Computed values

Formula	Symmetry	Theory	Result	expt.
YRbSe<sub>2</sub>	P6<sub>3</sub>/mmc	r2SCAN	calculated band gap 2.47 eV	-
WMgLuLiO<sub>6</sub>	R3	r2SCAN	volume 11.3 Å³/atom	-
KAlSiS4	I222	PBE-1/2	excess of the least direct gap over the band gap in PBE-1/2 0.00 eV	-
Ir<sub>2</sub>EuB<sub>2</sub>	Fddd	PBE	magnetic moment 1.37 μB/atom	-
MgI2O8	P2	r2SCAN	volume 12.3 Å³/atom	-
SbCH<sub>3</sub>Cl<sub>2</sub>	P2<sub>1</sub>/m	r2SCAN+D4	calculated least direct gap 3.10 eV	-
Mn<sub>5</sub>Li<sub>6</sub>O<sub>12</sub>	C2/m	r2SCAN+U	magnetic moment 0.00 μB/atom	-
sodium monophosphide (NaP)	P2<sub>1</sub>2<sub>1</sub>2<sub>1</sub>	LAK	volume 20.9 Å³/atom	volume = 21.60 Å³/atom (diffraction)